DFT results

[GGA-PBEsol] KPbSeI in R3m: mean long-wavelength refractive index = 2.462
[PBEsol+D3(BJ)] MgCdSTe in P3m1, +1% uniaxial strain along [0001]: atomic volume = 27.7 A^3/atom
[PET-MAD-S 1.6 (machine-learned potential)] SnGe in R-3m: atomic volume = 29.5 A^3/atom
[SCAN+rVV10] monoclinic ordered Hf0.5Zr0.5PtSe2Te2 in Cm: atomic volume = 25.7 A^3/atom
[r²SCAN] Mg2Cd3SSe4 in R3m, -1.5% biaxial strain in the (0001) plane: static dielectric constant ε0 = 8.2
[r²SCAN+rVV10] tetragonal Rb2ZnCl2Br2 in I4/mmm: calculated lowest direct bandgap = 3.495 eV
[HSE] BaPt3 in R-3m, -1.5% uniaxial strain along [11-20]: calculated Eg = 0.00 eV
[GGA-PBEsol] cubic TiFeCoSi in F-43m, +1.5% biaxial strain parallel to (001), zero out-of-plane strain: wavenumber of the lowest-lying optical phonon at the Brillouin zone centre (negative if imaginary) = 226.2 1/cm
[GGA-PBEsol] tetragonal Sc2ZrAlN in P4/mmm: bulk modulus = 130 GPa
[GGA-PBEsol] Ba2SrWO6 in Fm-3m: calculated Eg = 2.82 eV
[HISS] CdI2-type germanium diiodide, +0.75% isotropic strain within the (0001) plane: calculated lowest direct bandgap = 2.881 eV [experiment: unstrained GeI2 (P-3m1): band gap 2.59 eV (optical measurement)]
[LDA] Cr3Si-type V3Ge: atomic volume = 12.7 A^3/atom [experiment: volume 13.48 Å³/atom (diffraction)]
[LDA] trigonal KAgPtF6 in P312 (remark: doubtful: it relaxed to a cell whose proportions differ from the given one's by over 8%): E_f = -1.82 eV atom⁻¹
[HSE03] orthorhombic MnAlIn in Imma (remark: not the ground state): bulk modulus = 50 GPa
[r²SCAN] monoclinic Co2NiIn3 in C2/m: atomic volume = 15.4 A^3/atom
[r²SCAN+D3(BJ)] 2H-chromium disulfide, +3.6% shear, axes [11-20] and [0001]: wavenumber of the lowest-lying optical phonon at the Brillouin zone centre (negative if imaginary) = 21.70 1/cm